Calculated properties

orthorhombic barium titanium oxide was studied in PBEsol, where its volume equals 12.7 Å³ per atom. Measurements on it find a volume of 12.87 Å³/atom (diffraction). NbPt2 in Immm, no. 71 was studied in vdW-DF2, where its volume equals 17.5 Å³ per atom. Experimentally, it has a volume of 15.60 Å³/atom (diffraction).